Ge2HfSiO6 (space group P4/mmm) / MACE-MPA-0 (machine-learned potential) / atomic volume 12.0 Å³/atom
B1 LaN, ε_biax = +1% in the (001) plane / MACE-MPA-0 (machine-learned potential) / energy difference ΔE with respect to the unstrained lattice 2.241 meV per atom / average in-plane stress (tensile positive) 1.871 GPa
paraelectric CsH2PO4, sheared by +1.12% between the [001] and [010] axes / LAK (remark: doubtful) / hole eff. mass (directional harmonic avg.) 5.435 m₀
MgRuP2 (space group R3m), on the lattice of CdRuP2 / r2SCAN meta-GGA / mean nearest-neighbour (NN) spacing 2.308 Å / Mg-site bond length averaged over the 4 nearest neighbours 2.530 Å
orthorhombic LaTi2AlO6 (space group Pmn21) / r2SCAN meta-GGA / net magnetic moment μ 0.20 μB per atom
HfWTi2O8 (space group Cmm2) / DFT (PBEsol) / atomic volume 11.1 Å³/atom
CO2 (space group P6222) / MACE-MPA-0 (machine-learned potential) / atomic volume 8.6 Å³/atom; vs expt.: CO2 (Pa-3): volume = 14.82 Å³/atom (150 K, diffraction)
SnGeTe2 (space group Cm) / DFT (PBEsol) / calculated bandgap energy 0.22 eV